Calculated properties

1. CuAgC4N6 (Amm2): DFT-HSE06 calculated electronic band gap 3.73 eV
2. Ti2InN (R3m), -1.5% biaxial strain in the (11-20) plane: DFT-r2SCAN lattice parameter c 20.88 Å, crystallographic density Dx 6.625 g/cm^3, ⟨dNN⟩ 2.286 Å, d_min(In–first shell) 2.937 Å, maximum first-shell bond length around indium 3.094 Å, ε⊥ (normal to the (11-20) plane) 0.993 %; vs experimental value: unstrained Ti2InN (hexagonal, P63/mmc): density = 6.54 g/cm³ (X-ray density)
3. rhombohedral SrLi2K2P2 (R-3m, no. 166): DFT-PBEsol average volume per atom 29.3 Å^3/atom
4. cubic InAu6Sr2 (Fm-3m, no. 225): DFT-PBEsol average volume per atom 23.1 Å^3/atom
5. CsVCl3 (P63/mmc), +1% biaxial strain in the (0001) plane: vdW-DF2 (remark: doubtful: the run may have ended in a false, metastable or unconverged electronic or spin state) magnetic moment per atom 0.45 μB/atom
6. Ag2TeCl6 (R-3), R-3 order with 33% unlike pairs: rev-vdW-DF2 E_form -0.63 eV per atom
7. monoclinic ScYLi2S4 (P2/m, no. 10), fixed Li2YScSe4 cell: DFT-r2SCAN compression modulus 30 GPa
8. tetragonal ordered Sr0.2Ca0.8Ag (P4/mmm, no. 123), +0.5% biaxial strain parallel to (001): DFT-r2SCAN near-Fermi-level density of states (DOS, window half-width ≈ 0.2 eV) 0.679 states/eV per atom, strain energy per atom 0.326 meV atom⁻¹, average in-plane stress (tensile positive) 0.385 GPa
9. triclinic Fe3As2O8 (P-1, no. 2), +2% biaxial strain parallel to (001): DFT-HSE06 magnetic moment per atom 0.92 μB/atom
10. tetragonal AlInSrSe4 (P4/nbm, no. 125): MACE-MPA-0 (machine-learned potential) E_form -1.14 eV per atom
11. triclinic VSeSN3Cl2 (P-1, no. 2): r²SCAN+rVV10 E_form -0.37 eV per atom
12. SiO2 (Fd-3m): DFT-r2SCAN lattice constant a 7.403 Å, crystallographic density Dx 1.968 g/cm^3, ⟨dNN⟩ 1.603 Å, minimum pair distance r_min around Si sites 1.603 Å; vs experimental value: a = 7.13 Å (high cristobalite, high-temperature cubic phase), density = 2.2 g/cm³ (β-cristobalite)
13. monoclinic C2H6N4Se2 (P21/c, no. 14), at a pressure of 3 GPa: rVV10 (remark: without LO-TO splitting) ω_max(Γ) 3261 cm⁻¹
14. tetragonal ZrGdSb (I4/mmm, no. 139), at a pressure of 4 GPa: DFT-PBEsol lattice constant a 4.172 Å, lattice parameter c 16.42 Å, crystallographic density Dx 8.604 g/cm^3, ⟨dNN⟩ 2.999 Å, d_min(Sb–first shell) 2.997 Å, maximum first-shell bond length around antimony 3.127 Å; vs experimental value: ZrGdSb (I4/mmm) at ambient pressure: a = 4.261 Å (powder X-ray diffraction)
15. tetragonal NbYO4 (I41/a, no. 88): mBJ directionally averaged hole effective mass (harmonic mean) 2.432 m_e
16. trigonal W2ScNaO8 (P-3m1, no. 164): r²SCAN+rVV10 median photon energy hν for optical transitions 8.210 eV
17. orthorhombic Al6NiPtTi4 (Imm2, no. 44), +1% biaxial strain parallel to (001): EAM (force field) average volume per atom 16.3 Å^3/atom
18. tetragonal Li3Ag5 (P4/mmm, no. 123), +0.5% biaxial strain parallel to (110): DFT-PBEsol near-Fermi-level density of states (DOS, window half-width ≈ 0.2 eV) 0.336 states/eV per atom, strain energy per atom 0.077 meV atom⁻¹, average in-plane stress (tensile positive) 0.274 GPa
19. orthorhombic TcTlCsFCl5 (Imm2, no. 44): r²SCAN+SOC calculated electronic band gap 0.00 eV
20. rhombohedral ordered HgSe0.8Te0.2 (R3m, no. 160), +1.5% biaxial strain parallel to (0001): Stillinger-Weber (force field) strain energy per atom 3.169 meV atom⁻¹, average in-plane stress (tensile positive) 1.155 GPa
21. tetragonal Ni2IrTa (P4/mmm, no. 123): HSE12s compression modulus 278 GPa
22. rhombohedral AlTi3Te6 (R-3, no. 148): PET-OMat-S (machine-learned potential) Voigt–Reuss–Hill shear modulus 21.00 GPa, E_Hill 49.48 GPa, elastic stiffness coefficient c11 74.90 GPa, elastic stiffness coefficient c12 15.91 GPa, elastic stiffness coefficient c13 18.88 GPa, elastic stiffness coefficient c33 20.50 GPa
23. trigonal ordered YAs0.5Sb0.5 (P3m1, no. 156), at a pressure of 3 GPa: DFT-r2SCAN near-Fermi-level density of states (DOS, window half-width ≈ 0.2 eV) 0.142 states/eV per atom
24. orthorhombic CsFr3BrCl3 (Amm2, no. 38): mBEEF average volume per atom 47.4 Å^3/atom